Simulation summary

| formula | space group | system | theory | remark | result | measured |
|---|---|---|---|---|---|---|
| anatase TiO2 with 4 Ti replaced by Si in a supercell of 8 formula units | - | single SQS, zero stress, space group P2221, ideal anatase axes with a ≤ b | r2SCAN+rVV10 | not checked against measurements | unit-cell edge length a 3.625 Å; cell parameter along the b axis 3.625 Å; c 9.054 Å; V_f.u. 29.74 Å3; maximum lattice angle deviation from 90° 0.1 deg | - |
| rutile-type TiO2–HfO2 superlattice with (110) interfaces | - | sublayers of 2 and 2 cation planes, stress-free P-1 structure, axes as in undistorted rutile, ordered a ≤ b | GGA-PBEsol | not checked against measurements | unit-cell edge length a 4.737 Å; cell parameter along the b axis 4.743 Å; c 3.106 Å; V_f.u. 34.87 Å3; maximum lattice angle deviation from 90° 1.5 deg | - |
| wurtzite-structure AlN with 16.7% of its cation sites occupied by Cr | - | zero pressure, one Al40Cr8N48 SQS | r2SCAN+rVV10 | not checked against measurements | unit-cell edge length a 3.141 Å; lattice parameter c 4.942 Å | - |
| wurtzite-structure AlN with 16.7% of its cation sites occupied by La | - | (0001) film, biaxial strain ε = +3%, one quasi-random cation arrangement in an Al40La8N48 cell | r2SCAN meta-GGA | not checked against measurements | unit-cell edge length a 3.348 Å; lattice parameter c 5.094 Å | - |
| perovskite CaTiO3:Si (1 Si_Ti per 8 f.u.) | - | relaxed to zero stress, P-1 symmetry, referred to the pseudocubic cell with a ≤ b ≤ c | DFT-LDA | not checked against measurements | unit-cell edge length a 3.734 Å; cell parameter along the b axis 3.743 Å; c 3.747 Å; V_f.u. 52.37 Å3; mean octahedron–anion–octahedron bond angle 154.7 deg; maximum lattice angle deviation from 90° 0.9 deg | - |
| wurtzite-structure AlN with 2.08% of its cation sites occupied by B | - | zero pressure, one Al47BN48 SQS | r2SCAN meta-GGA | not checked against measurements | unit-cell edge length a 3.097 Å; lattice parameter c 4.962 Å | - |
| wurtzite-structure GaN with 41.7% of its cation sites occupied by Er | - | zero pressure, one Ga28Er20N48 SQS | HSE06 hybrid DFT | not checked against measurements | unit-cell edge length a 3.450 Å; lattice parameter c 5.335 Å | - |
| (Hf, C)-codoped zb-AlN (Hf on 8.33% of cation sites, C on 8.33% of anion sites) | - | zero pressure, one Al44Hf4C4N44 SQS | r2SCAN+rVV10 | not checked against measurements | unit-cell edge length a 4.428 Å | - |
| zinc blende Zn0.67Mg0.33O doped with Ti on 2.08% of cation sites, charge-compensated by cation vacancies on 2.08% of cation sites | - | zero pressure, one Zn30Mg16TiO48 SQS | r2SCAN meta-GGA | not checked against measurements | unit-cell edge length a 4.560 Å | - |
| layered hexagonal (held flat) AlN with Ca on 25% of the cation sites and Zr on 25% of the cation sites | - | stress-free, one quasi-random Al24Ca12Zr12N48 cell | r2SCAN meta-GGA | not checked against measurements | unit-cell edge length a 3.589 Å; lattice parameter c 4.532 Å | - |
| wurtzite AlN with Ca on 12.5% of the cation sites and Ge on 12.5% of the cation sites | - | stress-free, one quasi-random Al36Ca6Ge6N48 cell | HSE06 hybrid DFT | not checked against measurements | unit-cell edge length a 3.191 Å; lattice parameter c 5.088 Å | - |
| AlN in the flat-layer P6_3/mmc-type hexagonal structure (planarity imposed), 16.7% of cation sites occupied by Gd | - | in-plane cell vectors of the wurtzite phase's (0001) plane scaled by +1% biaxial strain, one special quasi-random Al40Gd8N48 cell | DFT-LDA | not checked against measurements | unit-cell edge length a 3.240 Å; lattice parameter c 4.592 Å | - |
| wurtzite-structure Ga0.75Sc0.25N with 12.5% of its cation sites occupied by La | - | zero pressure, one Ga30Sc12La6N48 SQS | r2SCAN meta-GGA | not checked against measurements | unit-cell edge length a 3.388 Å; lattice parameter c 5.288 Å | - |
| yttrium-doped HfO2 in the polar Pca2_1 phase, Y on 12.5% of cation sites with compensating V_O on 3.12% of O sites | - | zero pressure, one Hf28Y4O62 SQS | HSE06 hybrid DFT | not checked against measurements | unit-cell edge length a 5.257 Å; unit-cell edge b 5.072 Å; lattice parameter c 5.122 Å | - |
| Pca2_1 HfO2:(La,Y) with 6.25% La and 6.25% Y on the cation sublattice and 3.12% charge-compensating V_O on the O sublattice | - | zero pressure, one Hf28La2Y2O62 SQS | r2SCAN meta-GGA | not checked against measurements | unit-cell edge length a 5.257 Å; unit-cell edge b 5.098 Å; lattice parameter c 5.143 Å | - |
| lanthanum-doped HfO2 in the polar Pca2_1 phase, La on 18.8% of cation sites with compensating V_O on 4.69% of O sites | - | zero pressure, one Hf26La6O61 SQS | DFT-LDA | not checked against measurements; the polar phase is strongly distorted | unit-cell edge length a 5.212 Å; unit-cell edge b 5.120 Å; lattice parameter c 5.119 Å | - |
| wurtzite-structure GaN with 41.7% of its cation sites occupied by La | - | zero pressure, one Ga28La20N48 SQS | GGA-PBEsol | not checked against measurements | unit-cell edge length a 3.540 Å; lattice parameter c 5.532 Å | - |
| hexagonal TaSi2 | P6222 | - | r2SCAN meta-GGA | - | lattice parameter along the a axis 4.782 Å; c 6.559 Å | a = 4.783 Å (CrSi2 type) |
| wurtzite-structure AlN with 25% of its cation sites occupied by Sc | - | (0001) film, biaxial strain ε = +1%, one quasi-random cation arrangement in an Al36Sc12N48 cell | r2SCAN meta-GGA | not checked against measurements | unit-cell edge length a 3.255 Å; lattice parameter c 4.958 Å | - |
| rocksalt-structured AlN with 16.7% of its cation sites taken by Zn and 16.7% by Zr | - | zero pressure, one Al32Zn8Zr8N48 SQS | DFT-LDA | not checked against measurements | unit-cell edge length a 4.178 Å | - |
| SrTiO3 in the perovskite structure with 4 La and 4 Sc substituting for Sr and Ti, respectively, per 8 f.u. | - | single SQS, zero stress, space group P1, pseudocubic axes with a ≤ b ≤ c | DFT-LDA | not checked against measurements | unit-cell edge length a 3.922 Å; cell parameter along the b axis 3.924 Å; c 3.936 Å; V_f.u. 60.58 Å3; mean octahedron–anion–octahedron bond angle 157.1 deg; maximum lattice angle deviation from 90° 0.2 deg | - |
| Be/Ti co-substituted wurtzite GaN with cation-site fractions of 16.7% Be and 16.7% Ti | - | zero pressure, one Ga32Be8Ti8N48 SQS | DFT-LDA | not checked against measurements | unit-cell edge length a 3.119 Å; lattice parameter c 5.014 Å | - |
| Gd-substituted anatase TiO2 with 2 Gd on the Ti sublattice and 1 vacancy on the O sublattice per 16 f.u. | - | stress-free P1 structure, lowest-energy arrangement identified, parent anatase axes, a ≤ b | GGA-PBEsol | not checked against measurements; the anatase cell is probably only metastable | unit-cell edge length a 3.781 Å; cell parameter along the b axis 3.811 Å; c 10.052 Å; V_f.u. 36.21 Å3; maximum lattice angle deviation from 90° 0.3 deg | - |
| Pca2₁ HfO2 with Zr on 50% of cation sites, the dopants filling neighbouring cation planes one after another along b | - | relaxed lattice, Hf16Zr16O64 simulation cell | r2SCAN+rVV10 | - | unit-cell edge length a 5.250 Å; unit-cell edge b 5.040 Å; lattice parameter c 5.063 Å | - |
| AlN in the flat-layer P6_3/mmc-type hexagonal structure (planarity imposed), 37.5% of cation sites occupied by Sc | - | zero pressure, one Al30Sc18N48 SQS | GGA-PBEsol | - | unit-cell edge length a 3.453 Å; lattice parameter c 4.278 Å | - |
| polar orthorhombic Hf0.5Zr0.5O2 with Te substituting for 6.25% of the cations | - | zero pressure, one Hf15Zr15Te2O64 SQS | GGA-PBEsol | not checked against measurements | unit-cell edge length a 5.265 Å; unit-cell edge b 5.050 Å; lattice parameter c 5.068 Å | - |
| polar orthorhombic (Pca21) HfO2 with W on 12.5% of the cation sites and compensating vacancies on 6.25% of the cation sites | - | stress-free, one quasi-random Hf26W4O64 cell | r2SCAN meta-GGA | not checked against measurements | unit-cell edge length a 5.300 Å; unit-cell edge b 5.007 Å; lattice parameter c 5.072 Å | - |
| B/Gd co-substituted wurtzite AlN with cation-site fractions of 4.17% B and 4.17% Gd | - | zero pressure, one Al44B2Gd2N48 SQS | r2SCAN+rVV10 | not checked against measurements | unit-cell edge length a 3.112 Å; lattice parameter c 4.982 Å | - |
| polar orthorhombic Hf0.25Zr0.75O2 (S.G. 29, Pca21), 4.69% O site vacancies, uncompensated | - | zero pressure, one Zr24Hf8O61 SQS | DFT-LDA | not checked against measurements | unit-cell edge length a 5.204 Å; unit-cell edge b 5.009 Å; lattice parameter c 4.988 Å | - |
| tetragonal Hf3Si2 | P4/mbm | - | r2SCAN meta-GGA | - | lattice parameter along the a axis 7.001 Å; c 3.659 Å | a = 6.988, c = 3.675 Å (X-ray diffraction) |
| cation-codoped polar orthorhombic HfO2 containing Y (3.12% of cation sites) and Ta (3.12% of cation sites) | - | zero pressure, one Hf30YTaO64 SQS | r2SCAN meta-GGA | not checked against measurements | unit-cell edge length a 5.253 Å; unit-cell edge b 5.036 Å; lattice parameter c 5.066 Å | - |
| BaZnSn | P63/mmc | - | r2SCAN meta-GGA | - | lattice parameter along the a axis 4.692 Å; c 9.985 Å | a = 4.699, c = 9.843 Å (diffraction) |